Measurements on LaGaO3 (Pnma) find a static permittivity of 27 (by microwave measurement, on a polycrystal). Within revPBE, orthorhombic perovskite LaGaO3 is found to have a static relative permittivity of 31.4.

Experimentally, V5Si3 (I4/mcm) has a = 9.429, c = 4.756 Å (diffraction). tetragonal V5Si3 was studied in r2SCAN, where its cell length a equals 9.350 Å and its unit-cell edge length c equals 4.698 Å.

Measurements on BaPd(IO3)4 (P1) find a band gap of 1.97 eV (UV-vis diffuse reflectance). Within G₀W₀@PBE, BaPd(IO3)4 (P1) (with r2SCAN cell and atomic positions) is found to have a theoretical band gap Eg of 3.76 eV.

As measured, FeGa3 (P42/mnm) has a Debye temperature of 382 K (single crystal, calorimetric, T^3 term of heat capacity below 3 K). FeGa3 (P42/mnm) was studied in vdW-DF2, where its longitudinal velocity of sound equals 4.66 km/s, its shear sound velocity equals 2.76 km/s and its Debye temperature θD equals 347 K.

Ti2Ga (P63/mmc) was studied in LDA, where its Ti spin magnetic moment ms equals 0.00 μB.

Measurements on Ca3WO6 (P21/c) find a = 5.546, b = 5.809 Å (powder X-ray diffraction, on the paper's own axes). Within rev-vdW-DF2, Ca3WO6 (P21/c) is found to have a cell length a of 5.526 Å, a length of lattice vector b of 5.820 Å, a unit-cell edge length c of 9.694 Å and a β of 124.44 degrees.

Experiment gives CaSiN2 (Pbca) a = 5.123, b = 10.207, c = 14.823 Å (150 K, X-ray diffraction, on the paper's own axes). Within PBE, CaSiN2 (Pbca) is found to have a cell length a of 5.164 Å, a length of lattice vector b of 10.275 Å and a unit-cell edge length c of 14.858 Å.

In experiments on DyVO4 (I41/amd), the bulk modulus is 118 GPa (powder, high-pressure X-ray diffraction in boron nitride). DyVO4 (I41/amd) was studied in revPBE+D3, where its B0 equals 135 GPa.

When CuInS2 (I-42d) is measured, the Debye temperature is 273 K (chalcopyrite, low-temperature limit, T to 0 K). Within r2SCAN, chalcopyrite CuInS2 (I-42d) is found to have a longitudinal velocity of sound of 4.77 km/s, a shear sound velocity of 2.41 km/s and a Debye temperature θD of 287 K.

When YbSe (Fm-3m) is measured, a = 5.93 Å. Within LAK, NaCl-type YbSe is found to have a cell length a of 5.912 Å.

Experiment gives Ag3CuS2 (I41/amd) a = 8.671, c = 11.757 Å (jalpaite, 298 K). Within r²SCAN+rVV10, Ag3CuS2 (I41/amd) is found to have a cell length a of 8.148 Å and a unit-cell edge length c of 12.733 Å.

2-MnP4 (P-1) was studied in PBE+U, where its Mn spin magnetic moment ms equals 4.26 μB.

Within G₀W₀@r²SCAN, antifluorite K2S (lattice parameters and atomic positions from r2SCAN+rVV10) is found to have a theoretical minimum direct energy gap of 4.57 eV.

K3Cu3Th2S7 (Cmcm) was studied in revTPSS, where its ΔHf equals -1.32 eV per atom.

When RuO2 (P42/mnm) is measured, the volume is 10.46 Å³/atom (diffraction). rutile-type RuO2 was studied in PBE, where its atomic volume equals 10.6 Å3/atom.

Measurements on MoSi2 (I4/mmm) find a C33 of 514.5 GPa, a C44 of 204.2 GPa and a C66 of 193.6 GPa. C11b MoSi2 was studied in r²SCAN+D4, where its stiffness matrix element C33 equals 555 GPa, its stiffness matrix element C44 equals 218 GPa and its stiffness matrix element C66 equals 210 GPa.

Experiment gives Re (P63/mmc) a bulk modulus of 350 GPa (isothermal, high-pressure X-ray diffraction). Within BLYP, hcp Re (P63/mmc) is found to have a B0 of 323 GPa.

In experiments on YMg (Pm-3m), the shear modulus is 26.8 GPa (Voigt average from measured stiffnesses), the C11 is 53.3 GPa and the C12 is 36.4 GPa. B2 YMg was studied in vdW-DF3-opt2, where its isotropic shear modulus equals 21.1 GPa, its E (polycrystalline average) equals 54.1 GPa, its orientation-averaged Poisson's ratio equals 0.284, its stiffness matrix element C11 equals 52.5 GPa, its stiffness matrix element C12 equals 36.3 GPa and its stiffness matrix element C13 equals 36.3 GPa.

Measurements on YB2 (P6/mmm) find a volume of 12.12 Å³/atom (diffraction). Within r2SCAN, AlB2-type YB2 (P6/mmm) is found to have an atomic volume of 12.1 Å3/atom.

defect chalcopyrite ZnGa2S4 (I-4) was studied in revPBE, where its theoretical band gap Eg equals 2.21 eV.

Within rVV10, LiCa3OsO6 (R-3c) is found to have a longitudinal velocity of sound of 5.92 km/s, a shear sound velocity of 3.29 km/s and a Debye temperature θD of 469 K.

Experiment gives RhSb3 (Im-3) a = 9.232 Å (CoAs3 type). Within PBE0, skutterudite RhSb3 is found to have a cell length a of 9.247 Å.

Experimentally, CdIn2Te4 (I-4) has a smallest direct gap of 1.25 eV (293 K, unpolarized, optical absorption). Within LC-ωPBE, defect chalcopyrite CdIn2Te4 (lattice parameters and atomic positions from r2SCAN+rVV10) is found to have a theoretical minimum direct energy gap of 5.92 eV.

lakargiite (CaZrO3) was studied in r²SCAN+rVV10, where its stiffness matrix element C33 equals 271 GPa, its stiffness matrix element C44 equals 85.1 GPa and its stiffness matrix element C66 equals 97.7 GPa.